DFT results

1. Hf3GaN (Cmcm, #63): PET-OMAD-S (machine-learned potential) V/N 16 Å³ per atom
2. Zr3Ir (I-42m): PET-MAD-S 1.6 (machine-learned potential) V/N 21 Å³ per atom [experiment: volume = 20.59 Å³/atom (diffraction)]
3. La2CoSi2 (C2/m, #12): r2SCAN V/N 22 Å³ per atom
4. Cs2CdNiF6 (Fm-3m, #225): MACE-MPA-0 (machine-learned potential) (remark: not the ground state) V/N 17 Å³ per atom
5. KNa2 (P63/mmc, #194): PET-OMAD-S (machine-learned potential) V/N 47 Å³ per atom [experiment: volume = 49.76 Å³/atom (diffraction)]
6. ScTaO4 (Pnc2): r2SCAN V/N 12 Å³ per atom
7. Li2Hf3ZrN6 (Cm, #8): r2SCAN V/N 12 Å³ per atom
8. NbV3Mo2Al2 (C2, #5): r2SCAN V/N 15 Å³ per atom
9. Bi2GeO5 (Cmc21, #36): PBEsol V/N 14 Å³ per atom [experiment: volume = 14.46 Å³/atom (diffraction)]
10. Ba2CuSi3 (Fmmm): HSE06 V/N 25 Å³ per atom
11. Ta4Mo2ZnGa3 (Amm2, #38): PET-OMAD-S (machine-learned potential) V/N 16 Å³ per atom
12. ordered In0.8Ga0.2As (I-4, #82): r2SCAN V/N 27 Å³ per atom
13. Ti4FeRu3Al8 (P-43m, #215): HSE06 V/N 14 Å³ per atom
14. Ag7In3 (C2/m, #12): HSE06 V/N 19 Å³ per atom
15. TiAuIn (Cmcm, #63): HSE06 V/N 18 Å³ per atom
16. In4BiSb3O8 (R-3m, #166): SevenNet-0 (machine-learned potential) V/N 17 Å³ per atom
17. Sr2AuAl (R3m, #160): PBEsol V/N 34 Å³ per atom
18. Mg8Si3GeO16 (Pm): rigid-ion Morse (force field) V/N 11 Å³ per atom
19. MoRuGe4 (P21/m, #11): PET-MAD-S 1.6 (machine-learned potential) V/N 15 Å³ per atom
20. FrCsTeCl6 (F-43m, #216): PET-MAD-S 1.6 (machine-learned potential) V/N 32 Å³ per atom
21. Ca6Zn5Ga (Cmmm, #65): r2SCAN V/N 24 Å³ per atom
22. LaY3Au2 (P4/mmm): SOGGA V/N 26 Å³ per atom
23. CdHg2S3 (I-4m2, #119): r2SCAN V/N 26 Å³ per atom
24. PbSn2HgSe4 (P2/m, #10): PET-OMat-S (machine-learned potential) V/N 28 Å³ per atom